AuSrSi3 (I4mm), under biaxial strain of +1.5% in the (001) plane by revPBE+D3(BJ) (remark: doubtful) → energy relative to the unstrained cell 4.080 meV/atom
LuYLa2O6 (Pm), [001] axis strained by -3%, remaining dimensions unchanged by PBE0@PBE → calculated band gap 6.65 eV
Nb4TiC2N3 (R-3m), at 5 GPa by GGA-PBEsol → volume 10.4 Å³ per atom
Ag8O3S (P-42m) by GGA-PBEsol → formation energy -0.06 eV per atom
GaIn2AlN4 (Cm), applied [010]–[100] shear of +2.25% by GGA-PBE → hole mass (harmonic mean over directions) 0.260 m_e, energy relative to the unstrained cell 1.477 meV/atom, shear stress 1.560 GPa
SnGe2SiO8 (C2) by GGA-PBEsol → lattice constant a 7.049 Å, lattice constant b 7.016 Å, lattice constant c 7.419 Å, density 3.802 g/cm³, mean distance to the nearest neighbour 1.719 Å, β of the conventional cell 90.04 °
NbMoCo (Ima2) by r2SCAN meta-GGA → density of states within about 0.2 eV of the Fermi level 1.003 states/eV per atom
ScB2N3 (Cm), (001)-plane biaxial strain: +1.5%, cell clamped out of plane by SevenNet-0 (machine-learned potential) → energy relative to the unstrained cell 4.633 meV/atom, mean in-plane stress, positive in tension 5.627 GPa
AlGa2InSb4 (P1) by GGA-PBE → volume 31.7 Å³ per atom
BiGaPt2Mn2 (R3m), spin-restricted by GGA-PBEsol → volume 18.0 Å³ per atom
AuBr (P42/ncm), -1.2% biaxial strain in the (001) plane by r2SCAN+D3(BJ) → energy relative to the unstrained cell 0.844 meV/atom, mean in-plane stress, positive in tension -0.396 GPa
BiSb3Te6 (R3m), -4.5% biaxial strain in the (0001) plane, other dimensions held by DFT-LDA → energy relative to the unstrained cell 47.26 meV/atom, mean in-plane stress, positive in tension -5.588 GPa
ZrCo2SrO6 (P4/mmm), at 12 GPa by GGA-PBEsol → volume 9.5 Å³ per atom
Ga4AsSb2P (Pm) by PET-OMat-S (machine-learned potential) → bulk modulus 53 GPa
Sc2GaY2N5 (I4/mmm), +1% uniaxial strain along [100] by LAK → energy relative to the unstrained cell 1.174 meV/atom, uniaxial stress, positive in tension 2.936 GPa
Ti2GeSiO8 (C2/m), keeping the Sn2GeSiO8 lattice by LAK → hole mass (harmonic mean over directions) 1.768 m_e
NiCoO2 (P2/m), under biaxial strain of +1.2% in the (001) plane by DFT-LDA → lattice constant a 3.036 Å, lattice constant b 2.798 Å, lattice constant c 4.055 Å, density 7.212 g/cm³, mean distance to the nearest neighbour 2.028 Å, shortest distance from Co to its first shell of neighbours 2.028 Å
SnCd2S2Se (P3m1) by PET-OMAD-S (machine-learned potential) → elastic constant C44 16.67 GPa, Poisson's ratio (Hill average) 0.298, longitudinal speed of sound in a polycrystal 3.025 km/s, transverse speed of sound in a polycrystal 1.623 km/s, elastic Debye temperature 181.8 K
WNb4CN4 (R3m) by GGA-PBE → formation energy -0.66 eV per atom
alpha-argentic fluoride, under biaxial strain of +3% in the (001) plane by r2SCAN+D3(BJ) → volume 13.9 Å³ per atom [experimental value: unstrained AgF2 (Pbca): volume = 13.59 Å³/atom (diffraction)]
YAuSe2 (P3m1) by GGA-PBE → calculated band gap 0.00 eV
iron palladium (P-6m2) by revTPSS → net magnetic moment 1.58 μB per atom [experimental value: Fe0.5Pd0.5 (alloy, Fm-3m): saturation moment per atom = 1.604 μB]
HfGeSi2O8 (I-4m2), keeping the HfSnSi2O8 lattice by GGA-PBE → mean distance to the nearest neighbour 1.736 Å, mean distance from the Ge site to its 8 nearest neighbours 2.182 Å
ordered In0.5Ga0.5Sb (P3m1) by PBEsol+D3(BJ) (remark: doubtful) → elastic constant C44 19.77 GPa, Poisson's ratio (Hill average) 0.300, Vickers hardness (empirical estimate) 3.548 GPa, longitudinal speed of sound in a polycrystal 3.792 km/s, transverse speed of sound in a polycrystal 2.025 km/s, elastic Debye temperature 214.4 K
CuNiCo (P3m1), ε_[1-100] = -2%, uniaxial by PET-OMat-S (machine-learned potential) → energy relative to the unstrained cell 3.005 meV/atom, uniaxial stress, positive in tension -4.309 GPa
Sn5Te4 (I4/mmm) by GGA-PBEsol → density of states within about 0.2 eV of the Fermi level 0.513 states/eV per atom
Ga4P2AsSb (P-42m) by DFT-LDA → elastic Debye temperature 356.7 K
copper(II) diselenite (C2/c), under biaxial strain of -0.75% in the (010) plane by r2SCAN+D3(BJ) (remark: not the ground state) → longest distance from Se to its first shell of neighbours 1.835 Å, strain normal to the (010) plane 0.627 %
GaAl3As4 (Cm), +1.5% shear strain between [001] and [010] by PET-MAD-S 1.6 (machine-learned potential) → energy relative to the unstrained cell 0.568 meV/atom, shear stress 0.567 GPa
AgLiF4 (P2_1/c) by r2SCAN meta-GGA (remark: doubtful) → hole mass (harmonic mean over directions) 4.420 m_e
ReWTe4 (P-6m2) by GGA-PBE → density of states within about 0.2 eV of the Fermi level 0.597 states/eV per atom
SnAl10InBa10 (Pmm2) by r2SCAN meta-GGA → density 4.309 g/cm³, mean distance to the nearest neighbour 3.185 Å, lattice constant a 6.086 Å, lattice constant b 11.22 Å, lattice constant c 10.59 Å, mean distance from the Sn site to its 5 nearest neighbours 3.581 Å